First-principles data

When the (110) facet of Heusler Co2VSi (6.0 Å film) is calculated with DFT-PBE, the mean distance to the nearest neighbour is 2.378 Å, the distance between the film's outermost nuclei is 4.073 Å and the shortest distance between two atoms is 2.330 Å.
When MoWO6 (space group P4mm) is calculated with DFT-PBEsol (remark: doubtful: the cell and its end members may not have kept one structure), the energy of mixing from WO3 and MoO3 in the P4/nmm structure is 3.061 meV/atom.
When a neutral O vacancy (site 3 of 4) in LuScSi2O7 (space group C2) (33-atom cell, from the pure elements) is calculated with DFT-PBEsol (remark: doubtful: it includes the strain energy of another functional's geometry), the defect formation energy is 5.69 eV.
When the (110) facet of vanadium nickel silicide (VNiSi) (space group F-43m, no. 216) (3.8 Å film) is calculated with PET-OMat-S (machine-learned potential), the surface energy is 2.05 J/m2.
We ran MACE-MPA-0 (machine-learned potential) on InAlB4N6 (space group Cm) and found that its energy of formation is -0.60 eV/atom.
When ordered In0.4Ga0.6As0.8Sb0.2 (space group R3m, no. 160) is calculated with PET-OMAD-S (machine-learned potential), the elastic constant C44 is 23.86 GPa, the Poisson's ratio (Hill average) is 0.283, the Vickers hardness (empirical estimate) is 4.168 GPa, the longitudinal speed of sound in a polycrystal is 4.080 km/s, the transverse speed of sound in a polycrystal is 2.245 km/s and the elastic Debye temperature is 251.2 K.
When ordered MgSi0.5Ge0.5As2 (space group I-4, no. 82) is calculated with r2SCAN+rVV10, the mean electron mass is 0.52 m_e.
When an ultrathin sheet of AgSbBr4 (space group P2/m, no. 10) (3 layers) is calculated with PBE0@PBE, the calculated band gap is 3.38 eV.
When the (110) facet of CsCl-type AlCo (12.1 Å film) is calculated with DFT-PBEsol (remark: doubtful: it includes the strain energy of another functional's geometry), the surface energy is 2.42 J/m2.
When tetragonal WSi2 is calculated with DFT-PBE, the volume is 13.7 Å³/atom. As measured, it has a volume of 13.48 Å³/atom (diffraction).
We ran DFT (LDA) on B on the Sn site (B_Sn) in zinc-blende Sn0.5Ge0.5 (1 in 16) (remark: doubtful) and found that its density of states within about 0.4 eV of the Fermi level is 0.120 states/eV per atom.
When As substituting for S (site 2 of 2) in Cd4S3Se (space group R-3m) (1 in 12) is calculated with SevenNet-l3i5 (machine-learned potential), the substitution energy is 1.52 eV.
We ran DFT (r2SCAN) on Si on the As site (Si_As) in ordered Rb0.5K0.5AsF6 (space group P-1, no. 2) (1 in 4) and found that its net spin moment of the cell is 1 μB and its largest spin moment on one atom is 0.157 μB.
We ran DFT-PBEsol on As substituting for Si (next to 2 Ni, 3 Si and 4 Ta) in Ta3NiSi4 (space group Pm) (12.5% As) and found that its density of states within about 0.4 eV of the Fermi level is 0.502 states/eV per atom.
We ran rev-vdW-DF2 on Si5C2Ge3 (space group I-4m2) (remark: doubtful: it includes the strain energy of another functional's geometry) and found that its energy of formation is 0.32 eV/atom.
When a sheet of WSSe (space group Cm) (2 layers) is calculated with DFT (LDA) (remark: doubtful: the result may have an error that comes from the set-up or the analysis), the mean electron mass is 0.38 m_e.
When Ru2HgSi (space group P4/mmm) is calculated with DFT-PBE, the bulk modulus is 191 GPa.
When rhenium silver chloride (ReAg2Cl6) (space group R-3, no. 148) is calculated with vdW-DF-C09, the largest spin moment on one atom is 2.092 μB.
When the (11-20) facet of EuGe2-type CaSi2 (space group P-3m1, no. 164) (3.9 Å film) is calculated with PET-MAD-S 1.6 (machine-learned potential), the surface energy is 0.88 J/m2.
We ran vdW-DF-cx on a slab cut parallel to the (100) plane of Hg-In compound HgIn2 (about 9 Å thick) and found that its work function is 3.65 eV.
When the (110) facet of bcc Fe (9.8 Å film) is calculated with DFT-PBEsol, the mean distance to the nearest neighbour is 2.420 Å, the distance between the film's outermost nuclei is 7.904 Å and the shortest distance between two atoms is 2.419 Å.
We ran DFT-PBE on lanthanum scandium ruthenium oxide (LaSc2RuO6) (space group R3, no. 146) and found that its calculated widest gap near the Fermi level is 1.551 eV and its calculated gap between filled and empty levels is 0.000 eV.
When scandium indium aluminum oxide (ScIn2AlO6) (space group R3, no. 146) is calculated with DFT-PBEsol, the calculated widest gap near the Fermi level is 2.553 eV and the calculated gap between filled and empty levels is 2.553 eV.
We ran PBEsol+D3(BJ) on an ultrathin sheet of BiSb3TeSe5 (remark: doubtful: it includes the strain energy of another functional's geometry) and found that its energy of mixing from BiSb3Te6 and BiSb3Se6 as such sheets is 21.30 meV/atom.